First-principles data

Within hybrid DFT (HSE06), Ag2CuPO4 in P1 (uniaxial [001] strain of +1.6%, laterally clamped) is found to have a CBM effective mass of 0.64 mₑ.
K4NiPdSe4 in C2/m was studied in MACE-MPA-0 (machine-learned potential), where its compression modulus equals 25 GPa.
Measurements on YbBr2 (Pnnm) find a = 6.63, b = 6.93, c = 4.37 Å (diffraction, on the paper's own axes). YbBr2 in Pnnm was studied in hybrid DFT (HSE06) (remark: doubtful: two programs disagree under PBEsol), where its cell parameter a equals 6.602 Å, its unit cell dimension b equals 6.864 Å and its mean nearest-neighbor separation equals 2.875 Å.
Within MACE-MPA-0+D3(BJ) (machine-learned potential), Zn2Cd2SSeTe2 in Amm2 is found to have a mean atomic volume of 27.6 Å^3/atom.
NaLiSn2Cl6 in R3 was studied in MACE-MPA-0 (machine-learned potential), where its formation energy from the elements equals -1.45 eV/atom.
Within PET-OMAD-S (machine-learned potential), Sc4RhAg3 in P4/mmm is found to have an elastic modulus C44 of 51.30 GPa, a ν (Hill average) of 0.345, a polycrystalline longitudinal elastic wave velocity v_l of 4.525 km s⁻¹, a transverse sound velocity v_t of the polycrystalline aggregate of 2.200 km s⁻¹ and a Θ_D (elastic) of 278.5 K.
When C18H14O2S2 (P-1) is measured, the volume is 10.94 Å³/atom (293 K, diffraction). C18H14O2S2 in P-1 was studied in HSE06+D3(BJ), where its mean atomic volume equals 10.4 Å^3/atom.
HfZrTi2Pd4Cu4Ga4 in I-42m (under 5 GPa) was studied in OFR2, where its average DOS within approximately ±0.4 eV of the Fermi level equals 0.419 states/eV per atom.